Computed values

[MACE-MPA-0 (machine-learned potential)] Zr [Fm-3m]: volume = 23.3 Å³ per atom; vs expt.: Zr (Im-3m): volume = 23.72 Å³/atom (diffraction)
[SevenNet-l3i5 (machine-learned potential)] trigonal HfZrCN [P3m1, No. 156]: formation energy = -1.26 eV per atom